With GGA-PBE, we obtain for orthorhombic Ba2SiO4 in Pnma (at 1.5 GPa) an effective mass of electrons of 0.67 m0.

Calculations on a two-dimensional crystal of Li3ScGa2S6 with HSE06 yield an E_vac − E_CBM of 4.1 eV.

Calculations on ScFeGe in P-62m (no spin) with GGA-PBE yield a lattice parameter a of 6.728 Å, a c of 3.519 Å, a ρ_calc of 6.264 g/cm^3 and a mean NN distance of 2.549 Å. Experimentally, ScFeGe (P-62m) has a = 6.532, c = 3.874 Å (2 K, neutron powder diffraction).

Calculations on GaIn3As2Sb2 in P3m1 with GGA-PBE yield an E_form of -0.1 eV/atom.

Calculations on BaSnO2S in P4/mmm, no. 123 (pressure: 4 GPa) with GGA-PBEsol yield a mean atomic volume of 17 Å³ per atom.

With GGA-PBEsol, we obtain for BaSrTi2O6 (BST50) in Cm, no. 8 (ε = -1.5% along [010], all other strain components zero) a ΔE vs. the undeformed cell of 2.947 meV atom⁻¹ and a σ (uniaxial, tension positive) of -5.037 GPa.

Calculations on hcp manganese with MEAM (force field) yield a total-energy difference E − E_P4132 of -2.51 meV atom⁻¹.

With GGA-PBEsol, we obtain for Nb2WMoO8 in Pmmm, no. 47 a mean atomic volume of 11 Å³ per atom.

Calculations on Ti6AgAu in I4/mmm, no. 139 with GGA-PBE yield a lattice parameter a of 5.780 Å, a c of 8.161 Å, a ρ_calc of 7.212 g/cm^3 and a mean NN distance of 2.888 Å.

With GGA-PBE, we obtain for BaZnSbF in P4/nmm, no. 129 (in the BaZnAsF lattice) a bulk modulus B of 69 GPa.

With SevenNet-l3i5 (machine-learned potential), we obtain for ZnSnO3 in Cm a mean atomic volume of 13 Å³ per atom.

Calculations on Mn3Co6Ga2Sn in P-3m1, no. 164 (in the Mn3Co6Ga2Ge lattice) with GGA-PBEsol yield a DOS within ~0.4 eV of E_F of 0.514 states/eV per atom and a largest single-site spin moment (m_max) of 2.780 Bohr magnetons.